1. orthorhombic Th2NbN3 (Immm): r²SCAN+rVV10 average volume per atom 15.5 Å³/atom
2. alpha-AlF3 (R-3c): r²SCAN+rVV10 formation enthalpy -3.91 eV atom⁻¹; vs measured: formation enthalpy = -1498 kJ/mol (single crystal)
3. trigonal SbSI (P3m1): r²SCAN+D4 average volume per atom 31.3 Å³/atom; vs measured: SbSI (Pnma): volume = 29.73 Å³/atom (diffraction)
4. rhombohedral KBrO3 (R3m): HSE computed band gap 5.60 eV
5. monoclinic Ba2VN3 (Cc): r²SCAN+rVV10 average volume per atom 18.1 Å³/atom
6. triclinic Tl2Mo2O7 (P-1): r²SCAN+rVV10 mass density 6.63 g/cm3, E_compound − E_competing phases -2 meV atom⁻¹, cohesive energy (E_coh) 5.19 eV atom⁻¹
7. rhombohedral NaMgCl3 (R3c): r²SCAN+rVV10 computed band gap 5.87 eV
8. α-LiFeO2-type LiInO2: r²SCAN orientation-averaged dn/dp -0.18 10⁻³ per GPa, max. stress optical coefficient (SOC) 6.75 per TPa, maximum M_2 (longitudinal acoustic mode) 1.58 10⁻¹⁵ s³/kg, Brillouin figure (n⁷p²/ρv)_max 39.5 10⁻⁹ m² s/kg
9. monoclinic Ba4ZrB9N9F12 (C2): r²SCAN mass density 3.99 g/cm3, E_compound − E_competing phases 57 meV atom⁻¹, cohesive energy (E_coh) 6.22 eV atom⁻¹
10. trigonal SrPb2Cl6 (P31m), wavelength: 1550: at 1550 nm, r²SCAN carried to HSE06's gap by Miller's rule largest effective nonlinear optical coefficient d_eff under phase matching at 1550 nm 2.39 pm/V, squared phase-matched non-linear coefficient over refractive index cubed at 1550 nm 0.66 pm²/V², Kurtz–Perry effective NLO coefficient d_KP at a fundamental wavelength of 1550 nm 2.57 pm/V, largest nonlinear optical coefficient d over all directions at 1550 nm with all waves co-polarised 4.68 pm/V
11. CuSeS (P213): r²SCAN daylight transmittance at a film thickness of 200 nm 7 %
12. orthorhombic Rb2Te2 (Immm): r²SCAN+rVV10 formation enthalpy -0.97 eV atom⁻¹
13. CdZn(CO3)2 (P-1): r²SCAN magnetization M 0.00 μ_B/atom
14. tetragonal BaRu2Sb2 (I4/mmm), wavelength: 633, thickness: 10: GGA-PBEsol b* 11, C* value in CIELAB colour space 11, solar absorptivity of a planar surface 51 %, daylight transmittance at a film thickness of 10 nm 30 %, width of the spectral range with hyperbolic behavior 0.00 eV, reflectance difference between polarizations at 633 nm 10 points
15. hexagonal CaPtP (P-6m2): GGA-PBEsol ω_log 14.7 meV, London magnetic penetration depth of the defect-free crystal 46 nm, intrinsic coherence length ξ_0 281 nm, superconducting gap variation over the Fermi surface 28 %, twice the first moment of the Eliashberg function α²F(ω) 227 meV²
16. trigonal K2MgSnI6 (P312): DD-r²SCANH with spin-orbit coupling lowest direct band-to-band transition energy minus band gap in DD-r2SCANH 0.00 eV
17. monoclinic Rb2PbSb4Te8 (P2/m): r²SCAN+rVV10 magnetization M 0.00 μ_B/atom
18. rhombohedral Cs2SrV2O7 (R-3m): r²SCAN mass density 3.61 g/cm3, E_compound − E_competing phases 20 meV atom⁻¹, cohesive energy (E_coh) 5.42 eV atom⁻¹
19. Cs3In4Ga5 (I-4m2): r²SCAN computed Kane parameter E_p for the transition across the lowest direct bandgap 1.44 eV, computed offset of the absorption edge above E_g 0.22 eV
20. tetragonal ThHg6 (P4/mmm): r²SCAN, from the optical spectrum plasma frequency of the Drude term 5.06 eV
21. trigonal CaThIr2P2 (P-3m1): r²SCAN magnetization M 0.00 μ_B/atom
22. tetragonal LiIn3Bi (I4mm): r²SCAN+rVV10, for the best-conducting or the mean polarisation lowest plasmon energy for the most conductive or the average polarisation 11.62 eV
23. BrCl (Cmcm): r²SCAN+D4 formation enthalpy -0.12 eV atom⁻¹
24. hexagonal Zn4Ga4Mo3O16 (P63mc): r²SCAN magnetization M 0.00 μ_B/atom
25. orthorhombic NaAlBr4 (P212121): at 0 K, r²SCAN+rVV10 largest component of the clamped Pockels tensor 0.38 pm/V, clamped (n³r)_max 1.9 pm/V, largest clamped electro-optic figure of merit n³r/ε with ε along the field 0.31 pm/V
26. monoclinic Tl2Mn2ThSe5 (C2/m): r²SCAN computed band gap 1.76 eV
27. monoclinic ordered GeBr1.5Cl0.5 (P21): HSE computed band gap 2.49 eV
28. tetragonal KVO3 (P4mm): HSE computed band gap 1.08 eV; vs measured: KVO3 (Pbcm): band gap = 3.1 eV (powder, 295 K, diffuse reflectance)
29. NbO2Cl (P21/m): r²SCAN, of the electrons alone linear birefringence 0.079, refractive index (RI) 1.983
30. tetragonal Li3Ga4 (P-4m2): r²SCAN mass density 4.46 g/cm3, cohesive energy (E_coh) 2.65 eV atom⁻¹, total DOS at the Fermi energy 0.19 per eV per atom
31. tetragonal SrCN2 (I4/mcm): HSE computed band gap 4.26 eV
32. arsenopyrite-type OsAsS: GGA-PBEsol formation enthalpy -0.42 eV atom⁻¹